First-principles data

| Formula | Space group | Case | Method | Remark | Computed band gap [eV] | expt. |
|---|---|---|---|---|---|---|
| cubic In4ZnCdO8 | F-43m | +0.75% [001] uniaxial strain | DFT-PBEsol | - | 0.99 | - |
| orthorhombic Hf2BiKO6 | Amm2 | +3% biaxial strain parallel to (001) | HSE06@PBE | - | 4.80 | - |
| HAuO2 | Pmn21 | - | HSE06@PBE | - | 2.99 | - |
| monoclinic ordered Ta0.75Nb0.25C | C2/m | -0.8% [010] uniaxial strain | DFT-PBEsol | - | 0.00 | - |
| thortveitite-type In2Ge2O7 | C2/m | +3.6% biaxial strain in the (010) plane, other dimensions held | HSE06@PBE | - | 2.83 | unstrained In2Ge2O7 (C2/m): band gap = 4.43 eV |
| monoclinic InGaYN3 | Cm | - | HSE06@PBE | - | 2.77 | - |
| cubic SrTiO3 | Pm-3m | at 3 GPa | TASK | - | 2.74 | SrTiO3 (cubic perovskite, Pm-3m) at ambient pressure: band gap = 3.2 eV |
| antiperovskite Sc3InN | Pm-3m | +1% biaxial strain in the (001) plane | DFT-PBEsol | - | 0.00 | - |
| trigonal TlKI2 | P-3m1 | - | GW (G₀W₀@PBE) | - | 4.40 | - |
| ScOs2 | P63/mmc | - | DFT-r2SCAN | - | 0.00 | band gap = 0 eV (a metal, no gap) |
| BP | - | sheet | r2SCAN+D3(BJ) | - | 1.09 | - |
| Al5GaAs4Sb2 | P1 | +2% biaxial strain in the (100) plane, other dimensions held | PBE0@PBE | - | 1.97 | - |
| tetragonal IrRuGeSi | P4mm | - | DFT-PBEsol | - | 0.00 | - |
| monoclinic Sn2ZrHfSe8 | C2 | -3% biaxial strain parallel to (010) | HSE06@PBE | doubtful: the step to a band edge, which was taken from another method's bands, may not hold here | 1.59 | - |
| trigonal ordered In0.5Ga0.5P | P3m1 | +2.4% (0001) biaxial strain, out-of-plane dimension fixed | GW (G₀W₀@LDA) | - | 0.96 | In0.5Ga0.5P (phase not stated): band gap = 1.83 eV (p-type) |
| 2H-WTe2 | - | - | GW (G₀W₀@PBE) | - | 1.16 | WTe2 (1T' monolayer, Pmn21): band gap = 0.06 eV (monolayer, film, doped, ARPES) |
| SrAl2ZrO6 | Imm2 | - | HSEsol | - | 5.05 | - |
| GaSe | - | 2D form, isotropic in-plane strain of +1% | HSE06@PBE | - | 2.76 | - |
| Cd2Zn2S3Se | P3m1 | +3% biaxial strain in the (0001) plane, other dimensions held | PBE0@PBE | - | 2.84 | - |
| monoclinic Al3B5As8 | Pm | - | DFT-PBEsol | - | 0.00 | - |
| zinc-blende GaP | F-43m | at the lattice parameters of AlP | HSE06@PBE | - | 2.28 | unstrained GaP (zincblende, F-43m): band gap = 2.35 eV (0 K) |
| CsCl-type RbBr | Pm-3m | - | DFT-HSE06 | - | 5.11 | RbBr (rocksalt, Fm-3m): band gap = 7.4 eV |
| monoclinic Ga4P3N | Cm | -1.2% biaxial strain parallel to (010) | PBEsol+D3(BJ) | - | 0.00 | - |
| rhombohedral ZnK4PAs | R3m | - | DFT-PBEsol | - | 0.86 | - |
| anatase (TiO2) | - | +1.6% (100) biaxial strain, out-of-plane dimension fixed | B3LYP | - | 3.79 | unstrained TiO2 (anatase, I41/amd): band gap = 3.3 eV (approximate value) |
| rhombohedral BiTlS2 | R-3m | under an applied pressure of 4 GPa | PBE0@PBE | - | 1.00 | BiTlS2 (R-3m) at ambient pressure: band gap = 0.4 eV |
| orthorhombic CdCsF2I | Pmmm | - | PBE0@PBE | - | 3.92 | - |
| tetragonal Ag2KAsO4 | I-42m | +3% [110] uniaxial strain | vdW-DF-C09 | doubtful: the gap is so narrow that the bands may be crossed or inverted | 0.14 | - |
| SnSi4C2Ge3 | Cm | - | MS2 | - | 0.00 | - |
| trigonal HfZr2N3 | P-3m1 | at the lattice parameters of Zr2TiN3 | rev-vdW-DF2 | - | 0.00 | - |
| monoclinic VCoSi2 | P2_1 | - | DFT-PBE | - | 0.00 | - |
| trigonal Al3ScO6 | P-3m1 | - | GW (G₀W₀@PBE) | - | 6.25 | - |